Computed values

TiMo2NiSi4 [Pm, monoclinic], [100] axis strained uniaxially by -3% / rev-vdW-DF2 / density of states within about 0.2 eV of the Fermi energy: 0.480 states/eV per atom
sodium niobium oxide [Pna2_1, orthorhombic], (001) plane strained biaxially by -1.5% / LDA (remark: doubtful) / calculated Eg (direct): 2.767 eV [lab value: unstrained NaNbO3 (Pbcm): smallest direct gap 4.45 eV (295 K, spectroscopic ellipsometry)]
W4Se7Te [Pm, monoclinic], (001) plane strained biaxially by -0.8% / HSE06@PBE / calculated bandgap energy: 1.37 eV
Pd4GeSi [P-6m2], on the lattice of Ni4GeSi / r2SCAN / avg. NN distance rNN: 2.335 Å / avg. 1NN shell distance (Pd site): 2.533 Å
AuInS2 [P3m1] / LDA / formation enthalpy: -0.30 eV atom⁻¹
AlCu [R-3m, rhombohedral] / vdW-DF-cx / density of states within about 0.2 eV of the Fermi energy: 0.343 states/eV per atom / average Fermi velocity: 8.986 10⁵ m/s
magnesia [F-43m, cubic], fixed ZnO cell / PBE / bulk modulus B: 114 GPa [lab value: unstrained MgO (NaCl-type cubic, Fm-3m): bulk modulus 160 GPa (powder, 300 K, synchrotron XRD in diamond-anvil cell)]
InGaAs2N4 [P3m1, trigonal] / PET-OMAD-S (machine-learned potential) / atomic volume: 13.7 Å^3/atom
scandium trifluoride [Pm-3m, cubic] / PBE / atomic volume: 16.8 Å^3/atom [lab value: volume 16.15 Å³/atom (300 K, diffraction)]
Ti4SiPd [P-6m2], on the lattice of Ru4SiPd / PBE / avg. NN distance rNN: 2.456 Å / avg. 1NN shell distance (Ti site): 2.746 Å
PbAs2S2Te2 [R-3m, rhombohedral] / GW (G0W0@PBE) / calculated bandgap energy: 0.57 eV
TiSe2 [P42/nmc] / LDA / formation enthalpy: -0.81 eV atom⁻¹
AgIn2 [R3m], -1.5% uniaxial strain along [11-20] / PBE / atomic volume: 23.9 Å^3/atom [lab value: unstrained AgIn2 (I4/mcm): volume 22.17 Å³/atom (diffraction)]
InAlAs2 [Pmn2_1, orthorhombic] / RPBE+D3 / direction-averaged hole mass mh (harmonic mean): 0.134 m₀
scheelite-type strontium tungsten oxide, P = 10 GPa / rVV10 (remark: doubtful) / direction-averaged hole mass mh (harmonic mean): 2.221 m₀
HfTiCl8 [P2, monoclinic], [001] axis strained uniaxially by +1.5% / PBE+D3(BJ) / atomic volume: 26.6 Å^3/atom
NbRuCoAl [P4mm], +2% uniaxial strain along [001] / PBE / wavenumber of the lowest-lying optical phonon at the Brillouin zone centre (negative if imaginary): 150.4 cm⁻¹
GeSSe [P3m1] / rev-vdW-DF2 / elastic constant C44: 9.63 GPa
Sn2GeSiO8 [C2], +1.5% biaxial strain in the (100) plane / SevenNet-0 (machine-learned potential) / atomic volume: 18.1 Å^3/atom
LaAlTe3 [P3m1, trigonal] / MACE-MPA-0+D3(BJ) (machine-learned potential) / elastic constant C44: 12.58 GPa / VRH Poisson's ratio: 0.284
MnCoSeTe, atomically thin sheet / LDA (remark: doubtful) / E_vac − EF: 4.10 eV
In4GeO8 [C2/m, monoclinic] / MACE-MPA-0 (machine-learned potential) (remark: without LO-TO splitting) / ω_max(Γ): 671 cm⁻¹
Ti2VCN2 [P-3m1, trigonal], [0001] axis strained uniaxially by -0.8% / PBE (remark: doubtful) / cell parameter a: 3.000 Å / unit-cell parameter c: 7.266 Å / ρ_calc: 5.475 g/cm³ / avg. NN distance rNN: 2.106 Å / minimum first-shell coordination distance d_min of Ti: 2.127 Å / largest Ti–ligand distance in the first coordination shell: 2.131 Å
ReTcB4 [C2/m] / PBE (remark: doubtful: it includes the strain energy of another functional's geometry) / formation enthalpy: -0.46 eV atom⁻¹
NaNbS2 [P6_3/mmc, hexagonal], (0001) plane strained biaxially by -2.25% / revPBE (remark: without LO-TO splitting) / ω_max(Γ): 414 cm⁻¹
Mg2TiZrO6 [P4/mcc, tetragonal] / PBEsol / ρ_calc: 4.154 g/cm³ / avg. NN distance rNN: 2.024 Å / cell parameter a: 5.395 Å / unit-cell parameter c: 7.793 Å / ⟨d⟩ from the Mg site to its 12 NNs: 2.745 Å
GeSnS3Se [P3m1, trigonal] / PET-OMAD-S+D3(BJ) (machine-learned potential) / atomic volume: 20.1 Å^3/atom
W2MoN3 [R32, rhombohedral], R32 ordering, 58% unlike pairs / PW91 (remark: doubtful: it includes the strain energy of another functional's geometry) / energy relative to the R32 ordering with 67% unlike pairs: -1.018 meV/atom
CoAuGa2Al2 [R-3m] / MACE-MPA-0 (machine-learned potential) / wavenumber of the lowest-lying optical phonon at the Brillouin zone centre (negative if imaginary): 77.79 cm⁻¹
MnNiS2 [Fd-3m, cubic] / LDA / atomic volume: 13.1 Å^3/atom
TaWS4, sheet, +0.75% uniaxial strain in its plane, at right angles to a shortest lattice vector / PBEsol / in-plane strain perpendicular to the loading direction: -0.185 %
Ta2Nb2CN3 [P4/mmm, tetragonal] / PET-OMat-S (machine-learned potential) / bulk modulus B: 297 GPa